Simulation summary

C2BiO3 [C2/m], neutral vacant oxygen site (VO) (1-fold site), calculated in a cell of 36 atoms
functional: HSE06+D3(BJ)
calculated widest gap near the Fermi level: 2.896 eV
calculated gap between filled and empty levels: 2.896 eV

Ga2AlAsSb2 [Pm], silicon substitutional on gallium (SiGa) (site 3 of 4), 1-in-8 replacement
functional: DFT-HSE06
calculated widest gap near the Fermi level: 0.378 eV
calculated gap between filled and empty levels: 0.000 eV

MgAg2TiSe4 [I-4], neutral Ag-on-Ti antisite, 32-atom cell
functional: TASK
calculated widest gap near the Fermi level: 1.159 eV
calculated gap between filled and empty levels: 0.000 eV

In3GaAl4As8 [Pm], S substituting for As (site 6 of 8), 1 in 16
functional: DFT (LDA)
calculated widest gap near the Fermi level: 0.594 eV
calculated gap between filled and empty levels: 0.000 eV

Ga3Al3P4Sb2 [Cm], neutral Al vacancy (site 3 of 3), 36-atom cell
functional: DFT-r2SCAN
calculated widest gap near the Fermi level: 0.362 eV
calculated gap between filled and empty levels: 0.000 eV

Rb2Cd5As4 [Cmcm], neutral vacant cadmium site (VCd) (site 2 of 3), calculated in a cell of 44 atoms
functional: DFT-HSE06
calculated widest gap near the Fermi level: 0.295 eV
calculated gap between filled and empty levels: 0.000 eV

ordered Cd0.5Zn0.5S0.25Se0.75 [R3m], arsenic substitutional on selenium (AsSe) (next to 4 Zn), 1-in-12 replacement
functional: DFT-HSE06
calculated widest gap near the Fermi level: 1.461 eV
calculated gap between filled and empty levels: 0.000 eV

ordered SnPtS3.5Te0.5 [Cm], neutral vacant sulfur site (VS) (site 3 of 5), calculated in a cell of 24 atoms
functional: r2SCANh
calculated widest gap near the Fermi level: 0.299 eV
calculated gap between filled and empty levels: 0.299 eV

ordered Sc0.125Ga0.625Al0.25N [Cm], neutral vacant nitrogen site (VN) (site 1 of 8), calculated in a cell of 32 atoms
functional: DFT-r2SCAN
calculated widest gap near the Fermi level: 1.115 eV
calculated gap between filled and empty levels: 0.447 eV

CsKSiH6 [F-43m], antimony substitutional on silicon (SbSi), 1-in-8 replacement
functional: r2SCAN+D3(BJ)-ATM
remark: doubtful: the moment doesn't fit the electron count, so bands are partly filled on this k-mesh
calculated widest gap near the Fermi level: 1.929 eV
calculated gap between filled and empty levels: 0.000 eV

chalcopyrite copper indium telluride, titanium substitutional on copper (TiCu), 1-in-8 replacement
functional: DFT-HSE06
remark: doubtful: the moment doesn't fit the electron count, so bands are partly filled on this k-mesh
calculated widest gap near the Fermi level: 0.951 eV
calculated gap between filled and empty levels: 0.000 eV
net spin moment of the cell: 2 μB
largest spin moment on one atom: 1.543 μB
expt.: undoped CuInTe2 (I-42d): band gap 0.96 eV

ordered Ga0.75Al0.25As0.5Sb0.5 [Cmm2], beryllium substitutional on aluminum (BeAl), 1-in-4 replacement
functional: DFT-HSE06
calculated widest gap near the Fermi level: 0.721 eV
calculated gap between filled and empty levels: 0.000 eV

Ba2Sc2O5 [P4/mmm]
functional: evGW@r2SCAN
calculated widest gap near the Fermi level: 3.109 eV
calculated gap between filled and empty levels: 3.109 eV

ferroelectric lithium niobate, neutral fluorine in an interstitial position (F_i), calculated in a cell of 40 atoms
functional: DFT-HSE06
remark: doubtful
calculated widest gap near the Fermi level: 2.629 eV
expt.: undoped LiNbO3 (R3c): band gap 4.0 eV (approximate)

Cs4HF3 [Pm-3m], neutral vacant hydrogen site (VH), calculated in a cell of 32 atoms
functional: SCAN+rVV10
calculated widest gap near the Fermi level: 2.179 eV
calculated gap between filled and empty levels: 0.633 eV

calcium tungstate [I41/amd], nitrogen substitutional on oxygen (NO), 1-in-24 replacement
functional: DFT-r2SCAN
calculated widest gap near the Fermi level: 2.836 eV
calculated gap between filled and empty levels: 1.147 eV

LiTaCoAl [F-43m], neutral Ta vacancy, 32-atom cell
functional: vdW-DF2
calculated widest gap near the Fermi level: 0.704 eV
calculated gap between filled and empty levels: 0.000 eV

GaAl2As2Sb [P1], neutral vacant aluminum site (VAl) (site 3 of 4), calculated in a cell of 48 atoms
functional: DFT-HSE06
calculated widest gap near the Fermi level: 0.868 eV
calculated gap between filled and empty levels: 0.000 eV

GeO2 [I-42d]
functional: DFT-PBEsol
calculated widest gap near the Fermi level: 3.764 eV
calculated gap between filled and empty levels: 3.764 eV
expt.: GeO2 (rutile, P42/mnm): band gap 4.6 eV (single crystal, spectroscopic ellipsometry)

delafossite copper indium oxide [R-3m], germanium substitutional on oxygen (GeO), 1-in-26 replacement
functional: DFT-r2SCAN
calculated widest gap near the Fermi level: 0.575 eV
calculated gap between filled and empty levels: 0.575 eV

lanthanum yttrium oxide [P-6m2]
functional: DFT (LDA)
calculated widest gap near the Fermi level: 1.654 eV
calculated gap between filled and empty levels: 1.654 eV

TlAt [Fm-3m], neutral Tl vacancy, 32-atom cell
functional: DFT-PBEsol
calculated widest gap near the Fermi level: 1.270 eV
calculated gap between filled and empty levels: 0.000 eV

Ruddlesden-Popper Ba2ZrO4 [I4/mmm]
functional: DFT-PBEsol
calculated widest gap near the Fermi level: 2.996 eV
calculated gap between filled and empty levels: 2.996 eV

In4Ga4P3As5 [Pm], neutral As-on-In antisite (site 4 of 4), 32-atom cell
functional: DFT-HSE06
calculated widest gap near the Fermi level: 0.814 eV
calculated gap between filled and empty levels: 0.814 eV